Simulation summary

| crystal | symmetry | case | theory | volume [Å³ per atom] | measured |
|---|---|---|---|---|---|
| CSi9 | I-4m2 | - | GFN1-xTB (tight binding) | 19.4 | - |
| LaCu3Sn2 | P6/mmm | - | PBE | 20.5 | - |
| Ga4AlP5 | Cm | +1% (001) biaxial strain | SevenNet-0 (machine-learned potential) | 21.1 | - |
| In8Se7S | P3m1 | - | PBE+D3(BJ) | 28.9 | - |
| CsCl-type NiAl | - | -1% uniaxial strain parallel to [111] | LDA | 11.3 | unstrained NiAl (Pm-3m): volume 11.96 Å³/atom (diffraction) |
| HoMn4Ni8 | Fmm2 | - | PBE | 12.5 | - |
| TiTaCo3Al3 | Pmm2 | 3 GPa | MACE-MPA-0 (machine-learned potential) | 13.4 | - |
| BaCaTi2O6 | P4/mmm | - | PBE | 12.4 | - |
| MnI2 | C2/m | +0.8% uniaxial strain parallel to [010] | rev-vdW-DF2 | 32.8 | - |
| SiGe | R3m | - | PBE | 21.9 | - |
| HfSnSe4 | Cmmm | - | PBE | 27.5 | - |
| Li2BaTa2O7 | I4/mmm | +0.75% uniaxial strain parallel to [110] | PET-OMat-S (machine-learned potential) | 12.5 | - |